Within r²SCAN, InW31 [Fm-3m] is found to have a cell volume per atom of 16.0 Å³/atom.
Within r²SCAN, a (100)-oriented surface of Pd5Sn2 [Pnma] is found to have an E_surf of 1.27 J/m².
Within PBEsol, interstitial O in Hf4CN [I41md] is found to have an Eb of one added O atom of 4.72 eV, a partial atomic volume of a single added O atom of -0.4 Å³ and a change in total cell magnetisation on addition of one oxygen atom of 0.00 μB.
monoclinic HfMo2O8 [C2/c] was studied in r2SCAN+rVV10, where its B0 equals 111 GPa.
Within r²SCAN, a (061)-oriented surface of Al2La2Pd3 [Cmcm] is found to have an E_surf of 1.22 J/m².
Within r²SCAN, Fe2Sc3Si3 [Cmcm] (without spin polarization) is found to have an E_form of -0.65 eV/atom.
Within r²SCAN, the (11-1) surface of Ti5Te8 [C2/m] is found to have an E_surf of 0.28 J/m².
In2SnTe [Cmcm] was studied in r2SCAN+rVV10, where its crystallographic density Dx equals 6.82 g/cm3, its E_compound − E_competing phases equals 106 meV atom⁻¹, its E_coh equals 2.93 eV/atom and its total DOS at the Fermi energy equals 0.33 per eV per atom.
Within r2SCAN+rVV10, Ca2MnO4 [Cmce] is found to have a magnetization M of 0.00 Bohr magnetons per atom.
SrSbF5 [Pbcm] was studied in r2SCAN+rVV10, where its E_form equals -3.31 eV/atom.
Ag3InF6 [P21/c] was studied in G0W0@r2SCAN, where its calculated difference between the direct and fundamental G0W0 band gaps without excitonic effects equals 0.00 eV.
RuSe2 [Pa-3] was studied in r2SCAN+rVV10, where its B0 equals 155 GPa.
Fe3GaGe2 [P6/mmm] was studied in r²SCAN, where its maximum local moment m_max equals 2.24 μB, its magnetization equals 0.00 T, its abs((N_↑ − N_↓)/(N_↑ + N_↓)) at EF equals 0.00 % and its energy gain of the FM state over the most stable alternative spin configuration equals -39 meV per magnetic atom.
Within HSE06, Ag2S4SiSr [I222] is found to have a calculated minimum direct band gap of 2.09 eV and a calculated band gap including spin-orbit coupling of 1.69 eV. In the lab, Ag2S4SiSr (tetragonal Ag2BaGeS4 type, I-42m) shows a band gap of 2.08 eV (powder, diffuse reflectance).
CaO4S [I41/amd] was studied in HSE06, where its calculated minimum direct band gap equals 8.03 eV.
Within r2SCAN+rVV10, Ge2Ni6Sc3 [Im-3m] is found to have a magnetization M of 0.00 Bohr magnetons per atom.
B2 MgY [Pm-3m] was studied in r²SCAN, where its E_form equals -0.11 eV/atom. As measured, it has a formation enthalpy of -25.3 kJ/mol (by calorimetry).
A (010)-oriented surface of AgB16Nb15 [Cmm2] was studied in r²SCAN, where its E_surf equals 3.01 J/m².
A (111)-oriented surface of Hf2Si2Ti [P4/mbm] was studied in PBEsol, where its E_surf equals 2.36 J/m².
Within r²SCAN, GaNiTa4 [P4/mcc] is found to have a shear modulus μ of 132 GPa and a Young's modulus (Y) of 328 GPa.
Ba2MgO6U [Fm-3m] was studied in r²SCAN, where its crystallographic density Dx equals 7.12 g/cm3, its E_compound − E_competing phases equals -18 meV atom⁻¹ and its E_coh equals 6.14 eV/atom.
Within BEEF-vdW, on RPBE's structures, a (20-1)-oriented surface of CuTe3ZnZr [C2/m] (remark: relaxed again to a c axis 11% longer than its try's) is found to have an energy of adsorption Ead of hydrogen at the BEEF-vdW level of 0.21 eV.
AlIn7S48Sc24 [R3] was studied in r²SCAN, where its magnetization M equals 0.00 Bohr magnetons per atom.
Within r²SCAN, NaO7P2Y [P21] is found to have a magnetization M of 0.00 Bohr magnetons per atom.
Within r²SCAN, the (401) surface of Sc5Si4 [Cmce] is found to have a work function Φ of 3.94 eV.
Within r²SCAN, the (101) surface of La2ZrO5 [Pnma] is found to have an ionisation energy of 5.21 eV.
Within r2SCAN+rVV10, a (102)-oriented surface of stannite CdCu2SiTe4 is found to have an E_surf of 0.51 J/m².
Within r²SCAN, AlCr4Te8 [F-43m] is found to have a maximum local moment m_max of 3.13 μB, a magnetization of 0.36 T, an abs((N_↑ − N_↓)/(N_↑ + N_↓)) at EF of 60 % and an energy gain of the FM state over the most stable alternative spin configuration of 8 meV per magnetic atom.
Cs2Pb2Te3 [C2/c] was studied in HSE06, where its calculated minimum direct band gap equals 1.29 eV and its calculated band gap including spin-orbit coupling equals 0.79 eV.
A (21-30)-oriented surface of B2Ir3Sc [P6/mmm] was studied in r²SCAN, where its E_surf equals 2.33 J/m².
Within r²SCAN, FeCo4 [R-3m] (elements: metals) is found to have a ΔE for the lowest-energy site swap of two unlike atoms of -0.05 eV.
A (100)-oriented surface of Hf2OZr2 [P4/mmm] was studied in r²SCAN, where its ΔE_H* (r2SCAN) equals -0.93 eV, its ΔE_S* (r2SCAN) equals -4.30 eV and its r2SCAN adsorption energy of H relative to that of S equals 3.37 eV.